Compound & Symmetry & Case & Functional & V/N [Å³ per atom] & expt. \\
\hline
orthorhombic V$_{3}$Mo$_{2}$Re$_{4}$N$_{8}$ & Pmn2$_{1}$ & - & r²SCAN & 10 & - \\
CsCeZnS3 & Cmcm & - & r²SCAN & 30 & - \\
monoclinic ordered CuHg$_{0.5}$Zn$_{1.5}$AlTe$_{4}$ & C2 & - & r²SCAN & 29 & - \\
AgSb2O6 & C2/m & - & r²SCAN & 13 & - \\
hexagonal RbNbTe$_{2}$ & P6$_{3}$/mmc & - & r²SCAN & 30 & - \\
rhombohedral ordered Ba$_{0.5}$Ca$_{0.5}$S & R$\bar{3}$m & - & r²SCAN & 28 & - \\
V4W3MoO22 & P1 & - & r²SCAN+rVV10 & 13 & - \\
K2Ca9Ni6Ru18P24 & P4mm & - & r²SCAN & 16 & - \\
Zr3N2 & R-3c & - & r²SCAN & 14 & - \\
tetragonal CsAg$_{7}$Bi$_{8}$F$_{32}$ & I4/mmm & - & r²SCAN0 & 16 & - \\
VRh4Zn3 & Im-3m & - & r²SCAN & 13 & - \\
β-vanadium(V) oxide & - & - & r²SCAN+D4 & 11 & V2O5 (Pmmn): volume = 12.65 Å³/atom (diffraction) \\
orthorhombic NiGe$_{2}$O$_{6}$ & Pnnm & - & r²SCAN & 9 & - \\
tetragonal Lu$_{2}$TiTa$_{2}$Si$_{4}$ & P4$_{1}$2$_{1}$2 & - & r²SCAN & 17 & - \\
Cs5BC5 & C2221 & no spin & r²SCAN+rVV10 & 45 & - \\
rhombohedral Zr$_{8}$O$_{2}$N$_{7}$ & R$\bar{3}$m & - & r²SCAN & 12 & - \\